1. TlBi2 [P6/mmm]: DFT (PBE) lattice constant a 5.750 Å, lattice parameter c 3.404 Å; vs measured: a = 5.68, c = 3.37 Å (hexagonal AlB2-type, powder XRD)
2. rhombohedral Ti3O2 [R-3c]: DFT (PBEsol) lattice constant a 5.062 Å, lattice parameter c 14.73 Å, crystal density 5.351 g cm⁻³, average nearest-neighbor distance 2.057 Å, min. internuclear distance 2.057 Å
3. cuprite copper(I) oxide: DFT (r2SCAN) lattice constant a 4.258 Å; vs measured: a = 4.27 Å (cubic, 300 K)
4. NiFe, (001) film, about 9 Å thick ({110} on the underlying cubic axes): DFT (PBE) lattice constant a 5.025 Å, b 7.233 Å, average nearest-neighbor distance 2.426 Å, geometric thickness (center to center of the outermost atoms) 7.341 Å
5. tetragonal ZrHf3O8 [I-42m]: DFT (r2SCAN) lattice constant a 5.067 Å, lattice parameter c 10.42 Å
6. orthorhombic CoFeB2 [Pmc21]: DFT (PBEsol) lattice constant a 3.007 Å, b 3.918 Å, lattice parameter c 5.216 Å, crystal density 7.371 g cm⁻³, average nearest-neighbor distance 1.953 Å, min. internuclear distance 1.823 Å
7. orthorhombic Bi2SO5 [Aem2]: PBE+D3(BJ) lattice constant a 11.26 Å, b 16.27 Å, lattice parameter c 5.501 Å
8. orthorhombic ZrHfSi2 [Pmc21]: DFT (PBE) lattice constant a 3.797 Å, b 5.285 Å, lattice parameter c 6.957 Å, crystal density 7.754 g cm⁻³, average nearest-neighbor distance 2.600 Å, min. internuclear distance 2.474 Å
9. InSb3Se3Te3, nanosheet: DFT (PBEsol) lattice constant a 4.123 Å, b 7.081 Å, geometric thickness (center to center of the outermost atoms) 7.245 Å
10. w-aluminum nitride, zinc substituting for aluminum (Zn_Al), 1 in 24: DFT (PBEsol) lattice constant a 3.126 Å, lattice parameter c 4.974 Å, ⟨d⟩ from the doped site to its 4 NNs 2.005 Å, atomic volume change ΔΩ/Ω0 0.598 %
11. Sb4Se3Te3, bismuth substituting for selenium (Bi_Se) (site 3 of 3) in a sheet, 1 in 6: DFT (r2SCAN) lattice constant a 4.179 Å, b 7.228 Å, geometric thickness (center to center of the outermost atoms) 7.310 Å, ⟨d⟩ from the doped site to its 3 NNs 3.004 Å, areal strain based on area per atom 0.578 %
12. orthorhombic Si3GeSn2 [Imm2]: DFT (PBEsol) lattice constant a 4.120 Å, b 4.134 Å, lattice parameter c 17.53 Å, crystal density 4.385 g cm⁻³, average nearest-neighbor distance 2.497 Å, shortest distance between non-H atoms 2.415 Å
13. In3GaSe2S2 [R3m], Bi substituting for Se (site 1 of 2), 1 in 8: PBE+D3(BJ) lattice constant a 3.874 Å, lattice parameter c 49.52 Å, ⟨d⟩ from the doped site to its 3 NNs 2.919 Å, atomic volume change ΔΩ/Ω0 1.565 %
14. monoclinic Cu5Ag3O4 [Cm]: DFT (PBEsol) (remark: doubtful) lattice constant a 6.282 Å, b 5.975 Å
15. KScNb2O6 [P4/mmm]: DFT (r2SCAN) lattice constant a 3.995 Å, lattice parameter c 7.883 Å, crystal density 4.829 g cm⁻³, average nearest-neighbor distance 2.133 Å, mean separation ⟨d⟩ between scandium and its 12 closest neighbors 2.716 Å
16. diamond cubic silicon, substitutional aluminum dopant (Al_Si), 6.25% Al: DFT (PBEsol) lattice constant a 5.470 Å, ⟨d⟩ from the doped site to its 4 NNs 2.412 Å, atomic volume change ΔΩ/Ω0 1.661 %
17. Ti2NbTa2C5 [R3m]: DFT (r2SCAN) lattice constant a 3.128 Å, lattice parameter c 38.24 Å
18. rhombohedral ZnSiSb2 [R3m]: DFT (PBEsol) lattice constant a 4.270 Å, lattice parameter c 20.72 Å
19. monoclinic GaInPAs [Cm], selenium substituting for arsenic (Se_As) (site 3 of 3), 11.1% Se: DFT (PBEsol) lattice constant a 13.53 Å, b 4.079 Å, lattice parameter c 11.60 Å, ⟨d⟩ from the doped site to its 4 NNs 2.669 Å, atomic volume change ΔΩ/Ω0 0.859 %
20. hexagonal MoW3S8 [P-6m2], tantalum substituting for tungsten (Ta_W) (site 1 of 2), 16.7% Ta: PBE+D3(BJ) lattice constant a 3.171 Å, lattice parameter c 24.14 Å, ⟨d⟩ from the doped site to its 6 NNs 2.439 Å, atomic volume change ΔΩ/Ω0 0.853 %
21. δ3-molybdenum mononitride: DFT (PBE) lattice constant a 5.750 Å, lattice parameter c 5.666 Å; vs measured: a = 5.725, c = 5.608 Å (hexagonal, superstructure cell with doubled axes)
22. WGeSi, (001)-oriented slab, about 12 Å thick ({110} on the underlying tetragonal axes): DFT (PBEsol) lattice constant a 4.609 Å, b 8.012 Å, average nearest-neighbor distance 2.561 Å, geometric thickness (center to center of the outermost atoms) 9.707 Å
23. rhombohedral NbHfCN [R3m]: DFT (r2SCAN) lattice constant a 3.183 Å, lattice parameter c 15.69 Å
24. orthorhombic PdPt3Co4 [Cmmm], nickel substituting for platinum (Ni_Pt) (next to 8 Co, 2 Pd and 2 Pt), 8.33% Ni: DFT (PBEsol) lattice constant a 5.284 Å, b 14.61 Å, lattice parameter c 2.636 Å, ⟨d⟩ from the doped site to its 12 NNs 2.566 Å, atomic volume change ΔΩ/Ω0 -1.070 %
25. rhombohedral Zn4MgSSe4 [R3m]: DFT (PBEsol) lattice constant a 3.976 Å, lattice parameter c 49.06 Å
26. rhombohedral Al3In2Sb5 [R3m]: DFT (PBEsol) lattice constant a 4.454 Å, lattice parameter c 54.55 Å
27. tetragonal Au2Y3 [P4/mbm]: DFT (PBEsol) lattice constant a 8.046 Å, lattice parameter c 3.752 Å; vs measured: a = 8.059, c = 3.907 Å (293 K, diffraction)
28. monoclinic Pb2SnSe2Te [C2/m]: DFT (PBEsol) lattice constant a 7.516 Å, b 13.09 Å, lattice parameter c 4.336 Å
29. monoclinic GeSiO4 [P21]: DFT (PBEsol) lattice constant a 4.999 Å, b 5.038 Å, lattice parameter c 7.036 Å, crystal density 3.087 g cm⁻³, average nearest-neighbor distance 1.665 Å, β (conventional cell) 90.21 deg
30. carbon, substitutional oxygen dopant (O_C) in a sheet, 1 in 32: DFT (PBE) lattice constant a 2.467 Å, geometric thickness (center to center of the outermost atoms) 0.000 Å, ⟨d⟩ from the doped site to its 3 NNs 1.488 Å, areal strain based on area per atom 0.000 %
31. alpha-diplatinum silicide, germanium substituting for silicon (Ge_Si), 1 in 8: DFT (PBEsol) lattice constant a 3.938 Å, lattice parameter c 5.972 Å, ⟨d⟩ from the doped site to its 8 NNs 2.514 Å, atomic volume change ΔΩ/Ω0 0.924 %
32. monoclinic W2Ta2Ge3Si5 [Pm], aluminum substituting for silicon (Al_Si) (site 4 of 5), 10% Al: DFT (r2SCAN) lattice constant a 4.683 Å, b 4.645 Å, lattice parameter c 8.080 Å, ⟨d⟩ from the doped site to its 10 NNs 2.708 Å, atomic volume change ΔΩ/Ω0 0.723 %